Q: What does rVV10 give for Au3Hf [No. 59]?
A: The unit-cell parameter a is 4.890 Å, the cell parameter along the b axis is 6.172 Å and the lattice constant c is 4.999 Å.

Task: estimate the revTPSS result for cubic TaC.
Answer: unit-cell parameter a 4.448 Å
Experimentally, it has a = 4.45 Å.

Task: estimate the revPBE+D3 result for HoIr2 [Fd-3m].
Answer: unit-cell parameter a 7.465 Å
In the lab, HoIr2 (Fd-3m) shows a = 7.503 Å (diffraction).

Q: What does r2SCAN0 give for KOs2O6 [Fd-3m]?
A: The unit-cell parameter a is 10.034 Å.
In the lab, it shows a = 10.101 Å (cubic beta-pyrochlore, X-ray diffraction).